First-principles data

- Ba5Au2O8 (space group I4/mmm), no spin: DFT (r2SCAN) theoretical E$_{g}$ 1.65 eV
- Ti3InB (space group Pm-3m), (100) surface: RPBE RPBE-calculated nitrogen adsorption energy ΔE_N* -3.16 eV
- cubic RuIr$_{7}$ (space group Fm$\bar{3}$m, #225), (1 1 1) surface plane: RPBE (remark: on the RuIr3 side of (111), next to Ir and Ru) RPBE activation energy for N$_{2}$* dissociation 2.67 eV, RPBE energy barrier for dissociative chemisorption of N$_{2}$(g) 2.37 eV, final-state energy E$_{FS}$ for N$_{2}$ dissociation (adjacent fragments, RPBE) 0.64 eV, transition-state energy E$_{TS}$ for dissociative adsorption of N$_{2}$ with the RPBE functional 2.369 eV
- orthorhombic La$_{2}$Zr$_{2}$O$_{7}$ (space group Cmc2$_{1}$, #36): hybrid DFT (HSE06) ΔH$_{f}$ -3.58 eV per atom; vs measured: La2Zr2O7 (Fd-3m): formation enthalpy -4102 kJ/mol (powder, 298 K, high-temperature oxide melt drop solution calorimetry)
- pyrite-type CdSe$_{2}$: DFT (r2SCAN) ΔH$_{f}$ -0.47 eV per atom
- triclinic La$_{7}$ScTa$_{8}$O$_{8}$N$_{16}$ (space group P1, #1): hybrid DFT (HSE06) theoretical E$_{g}$ 2.10 eV
- cubic NbCoSn (space group F$\bar{4}$3m, #216): the study of doping limits (r2SCAN+rVV10, against HSE06's band edges) upper limit of the Fermi level under n-type doping, measured down from the CBM -0.38 eV, p-type pinning level E$_{pin}$ − E$_{VBM}$ 0.20 eV
- tetragonal Cd$_{2}$SnSiAs$_{4}$ (space group I$\bar{4}$, #82), substitutional Mn on the Si site: r2SCAN+rVV10, against HSE06's band edges donor ionization energy ΔE$_{D}$ from the conduction band edge 0.75 eV, defect acceptor level above the valence band edge 0.49 eV, ionization energy of the deepest defect level, measured from the nearer band edge 0.42 eV, defect-related photoluminescence (PL) peak energy 0.42 eV, classical barrier for nonradiative carrier capture 0.55 eV